YTaGa [P4/nmm] was studied in DFT (PBEsol) (remark: without LO-TO splitting), where its highest optical phonon frequency at Γ equals 206 cm-1.
Within r2SCAN meta-GGA, Tl2ZrBr5I [I4mm] (lattice parameters set to Cs2ZrBr5I values) (remark: without LO-TO splitting) is found to have a highest optical phonon frequency at Γ of 215 cm-1.
Within DFT (PBEsol), In4PSb3 [P-4m2] (remark: without LO-TO splitting) is found to have a highest optical phonon frequency at Γ of 270 cm-1.
Li4CaP2 [R-3m] was studied in DFT (PBEsol) (remark: without LO-TO splitting), where its highest optical phonon frequency at Γ equals 482 cm-1.
L12 ZrAl3 [Pm-3m] (at 6 GPa) was studied in r2SCAN meta-GGA (remark: without LO-TO splitting), where its highest optical phonon frequency at Γ equals 362 cm-1.
GdScO3 [Pnma] (-3% uniaxial strain along [001], other dimensions held) was studied in HSE06 hybrid DFT (remark: without LO-TO splitting), where its highest optical phonon frequency at Γ equals 696 cm-1. Experimentally, unstrained GdScO3 (Pnma) has a highest zone-centre phonon of 669 cm⁻¹ (single crystal, polarized Raman scattering at room temperature).
Sr2BaIn [P4mm] was studied in r2SCAN meta-GGA (remark: without LO-TO splitting), where its highest optical phonon frequency at Γ equals 101 cm-1.
Within HISS, SrZnSi [P63/mmc] (remark: without LO-TO splitting) is found to have a highest optical phonon frequency at Γ of 302 cm-1.
BaAgZn2Ga [Imm2] (under 4 GPa) was studied in PET-OMAD-S (machine-learned potential) (remark: without LO-TO splitting), where its highest optical phonon frequency at Γ equals 197 cm-1.
Within PET-MAD-S 1.6 (machine-learned potential), ZrCuAl2 [P4/mmm] (remark: without LO-TO splitting) is found to have a highest optical phonon frequency at Γ of 353 cm-1.
Within optB88-vdW, NbCo2Ti [Fm-3m] (remark: without LO-TO splitting) is found to have a highest optical phonon frequency at Γ of 239 cm-1.
Within DFT (PBEsol), Rb2TeS2 [Cmc21] (remark: without LO-TO splitting) is found to have a highest optical phonon frequency at Γ of 317 cm-1.
Within r2SCAN meta-GGA, K2BaSnI6 [R3] (uniaxial strain ∥ [11-20]: -1.6%) (remark: without LO-TO splitting) is found to have a highest optical phonon frequency at Γ of 110 cm-1.
Cs2TaOCl5 [I4mm] was studied in r2SCAN+D3(BJ) (remark: without LO-TO splitting), where its highest optical phonon frequency at Γ equals 921 cm-1.
cubic ReO3 (under 12 GPa) was studied in r2SCAN meta-GGA (remark: without LO-TO splitting), where its highest optical phonon frequency at Γ equals 789 cm-1.
Pd5Au [P4/mmm] was studied in PET-OMat-S (machine-learned potential) (remark: without LO-TO splitting), where its highest optical phonon frequency at Γ equals 200 cm-1.
Within r2SCAN+D4, CsBrF2 [Pnnm] (at 6 GPa) (remark: without LO-TO splitting) is found to have a highest optical phonon frequency at Γ of 454 cm-1.
Within r2SCAN meta-GGA, ScTlGeCl6 [P312] (remark: without LO-TO splitting) is found to have a highest optical phonon frequency at Γ of 292 cm-1.
Within HSE06 hybrid DFT, Hf2TaC2 [R-3m] (remark: without LO-TO splitting) is found to have a highest optical phonon frequency at Γ of 654 cm-1.
Within r2SCAN meta-GGA, Au2Ga2Te3Se [C2] (-3.6% biaxial strain in the (001) plane, other dimensions held) (remark: without LO-TO splitting) is found to have a highest optical phonon frequency at Γ of 248 cm-1.
Within SevenNet-l3i5 (machine-learned potential), Zr2As [I4/mmm] (under 16 GPa) (remark: without LO-TO splitting) is found to have a highest optical phonon frequency at Γ of 296 cm-1.
orthorhombic LaScO3 [Pnma] (+0.8% biaxial strain in the (001) plane) was studied in DFT (PBEsol) (remark: without LO-TO splitting), where its highest optical phonon frequency at Γ equals 650 cm-1.
Within DFT (PBEsol), Co4P4SeS3 [R3] (+2.4% (10-10) biaxial strain, out-of-plane dimension fixed) (remark: without LO-TO splitting) is found to have a highest optical phonon frequency at Γ of 440 cm-1.
Sc2HfCu [P4/mmm] (+0.5% uniaxial strain along [001]) was studied in HSE06 hybrid DFT (remark: without LO-TO splitting), where its highest optical phonon frequency at Γ equals 180 cm-1.